Simulation summary

Formula & Symmetry & Functional & Result & expt. \\
\hline
Co2F5 & Cc & HSE06 & max abs(m) in Co atomic spheres 3.13 Bohr magnetons; max abs(m) in F atomic spheres 0.19 Bohr magnetons & - \\
Y$_2$Rh$_4$GaSi$_3$ & P$\bar{4}$m2 & r2SCAN & 4p orbital population per Ga atom (occupied states) 2.1; E$_F$-referenced center of mass of the occupied Ga 4p partial DOS -3.64 eV; 3p orbital population per Si atom (occupied states) 2.8; E$_F$-referenced center of mass of the occupied Si 3p partial DOS -3.81 eV & - \\
C$_{11}$H$_{15}$NO$_5$ & P$\bar{1}$ & r²SCAN+rVV10 & 2p orbital population per N atom (occupied states) 3.2; nitrogen 2p band centre (filled states only, valence band top at zero) -6.33 eV & - \\
Ruddlesden-Popper Ba$_3$Zr$_2$S$_7$ & I4/mmm & GW (G₀W₀@r²SCAN) & calculated E$_{gap}$ 1.56 eV & Ba3Zr2S7 (P42/mnm): band gap = 1.28 eV (single crystal, 295 K, photoluminescence peak) \\
NH$_4$NaNi$_3$(P$_2$O$_7$)$_2$·2H$_2$O & C2/c & HSE06 & calculated E$_{gap}$ 5.80 eV & - \\
TbCoH$_4$ & Cmcm & r²SCAN shifted to the HSE06 gap & refractive index n$_a$ at 589 nm 3.29; index of refraction for b-polarized light (589 nm) 3.48; RI at 589 nm (along c) 3.59 & - \\
HgCrNpO$_6$ & C2/c & r²SCAN+U & calculated E$_{gap}$ 0.39 eV & - \\
CuSnOS & P4/nmm & r²SCAN+rVV10 & unscreened Drude plasma energy 3.23 eV; lowest bare plasma energy over all polarisations 0.68 eV; ħω of the lowest plasmon 10.57 eV; α$_s$ (opaque sample) 65 %; T$_{lum}$ (film thickness 10 nm) 84 %; spectral extent of optical hyperbolicity 0.40 eV & - \\
NaInSe$_2$ & R$\bar{3}$m & r2SCAN & pressure derivative of the band gap 3.9 meV/GPa; calculated volume deformation potential of the band gap a$_V$ -0.16 eV; calculated slope of the minimum direct gap vs. ln(V/V$_0$) -0.69 eV; inverse volume compressibility 42.5 GPa & - \\
HfZrMnRh & P4mm & r2SCAN & density of states at the Fermi energy 0.21 per eV per atom & - \\
C$_9$H$_6$BrClO & P2$_1$/c & r²SCAN+rVV10 & Br quadrupolar coupling constant C$_Q$ (absolute value) 556 MHz; highest nuclear quadrupole resonance frequency of bromine 278 MHz; principal EFG component V$_{zz}$ at the Cl site 36.6 ×10²¹ V/m²; Cl-site field-gradient asymmetry parameter 0.02; Cl quadrupolar coupling constant C$_Q$ (absolute value) 72.3 MHz; highest nuclear quadrupole resonance frequency of chlorine 36.2 MHz & - \\
FeRhIrGa & F$\bar{4}$3m & r2SCAN & imaginary part of the dielectric constant due to interband transitions at 3 eV 20; imaginary part of the dielectric constant due to interband transitions at 5 eV 7.1 & - \\